GaAlO₃ (space group R-3, No. 148) by AFQMC on the volume (with the RPA's size correction and r2SCAN's curve) -> volume from auxiliary-field quantum Monte Carlo 9.11 Å³ per atom, bulk modulus K calculated with AFQMC 242 GPa
NaCl-type cesium hydride by AFQMC on the volume (with the RPA's size correction and r2SCAN's curve) -> volume from auxiliary-field quantum Monte Carlo 31.29 Å³ per atom [expt.: volume = 32.40 Å³/atom (diffraction)]